Calculated properties

InTiS2 (space group R-3m), no spin; r²SCAN; formation energy: -1.2 eV/atom
orthorhombic K2GeAs2 (space group Ibam); rev-vdW-DF2; formation energy: -0.4 eV/atom
tetragonal ordered ZnGe0.5Si0.5As2 (space group I-4); r2SCANh; formation energy: -0.3 eV/atom
monoclinic Ag2HgGeSe2S2 (space group Pc); r²SCAN; formation energy: -0.3 eV/atom
Heusler Ni2ZnGe, NSP calculation; r²SCAN; formation energy: -0.2 eV/atom
hexagonal SrNiO3 (strontium nickel oxide) (space group P63cm); r2SCAN+U; formation energy: -1.9 eV/atom
trigonal Au3Ti6N4 (gold titanium nitride) (space group P3m1); r²SCAN; formation energy: -1.3 eV/atom
tetragonal KLiMgTe2 (potassium lithium magnesium telluride) (space group I-4m2); optB86b-vdW; formation energy: -1.1 eV/atom
tetragonal CsCuMoS4 (cesium copper molybdenum sulfide) (space group I-4); r²SCAN; formation energy: -0.9 eV/atom
rhombohedral NaAgF2 (sodium silver fluoride) (space group R-3m); r²SCAN; formation energy: -2.1 eV/atom
hexagonal Zr-Au-Al compound Zr6AuAl2 (space group P-62m); r2SCAN+rVV10; formation energy: -0.4 eV/atom
Na2BiScTe4 (space group P2/m); r2SCAN+rVV10; formation energy: -1.0 eV/atom
tetragonal CsBe2Al2SbTe4 (space group P-421m); HSE06+D3; formation energy: -0.5 eV/atom
CoHPO3·H2O (space group Pc); r2SCAN+U+rVV10; formation energy: -1.4 eV/atom
tetragonal BaSc2RuSb (barium scandium ruthenium antimonide) (space group I4/mmm); r2SCAN+rVV10; formation energy: -0.9 eV/atom
tetragonal Ta-W compound TaW4 (space group I4/mmm); r²SCAN; formation energy: -0.1 eV/atom
trigonal CsNb2Sb2 (cesium niobium antimonide) (space group P-3m1); r2SCAN+rVV10; formation energy: -0.4 eV/atom
Sr5Ir4As4Br2F4 (space group I4/mmm); r²SCAN; formation energy: -2.1 eV/atom
paraelectric BaAl2O4; r2SCAN+rVV10; formation energy: -3.4 eV/atom [expt.: BaAl2O4 (P63): formation enthalpy -2327.6 kJ/mol, or -3.4462 eV/atom (298 K)]
Hf2ZrO5S (space group P21/c); r2SCAN+rVV10; formation energy: -3.5 eV/atom
monoclinic CsGa3Th3Te3 (cesium gallium thorium telluride) (space group C2/m); r2SCAN+rVV10; formation energy: -1.1 eV/atom
hexagonal Ca-Al compound CaAl3 (space group P63/mmc); r²SCAN; formation energy: -0.2 eV/atom
tetragonal YGaN (yttrium gallium nitride) (space group P4/nmm); r²SCAN; formation energy: -1.2 eV/atom
triclinic Na16Li4H2(CH3)(CN2)8(NH2) (space group P1); r2SCAN+rVV10; formation energy: -0.5 eV/atom
cubic CaPd3O4 (calcium palladium oxide) (space group Pm-3n); r²SCAN; formation energy: -1.4 eV/atom
tetragonal Cu16ZnGa6ZrB8S32 (space group P-4); r2SCANh; formation energy: -0.6 eV/atom
NaZr4(CN2)2N4 (space group P-6m2); r²SCAN; formation energy: -1.1 eV/atom
triclinic H2BPO5 (space group P1); r2SCAN+rVV10; formation energy: -2.0 eV/atom
Sr2Al2Ge3 (space group C2/m); r²SCAN; formation energy: -0.5 eV/atom
hexagonal Y-Pt compound YPt (space group P63/mmc); GGA-PBEsol; formation energy: -1.2 eV/atom [expt.: YPt (Pnma): formation enthalpy -208 kJ/mol (powder, direct synthesis calorimetry at 1473 K)]
MgCdPN3 (space group Pna21); r²SCAN; formation energy: -0.7 eV/atom
triclinic Al31Bi2Sb15As16 (space group P1); HSEsol; formation energy: -0.4 eV/atom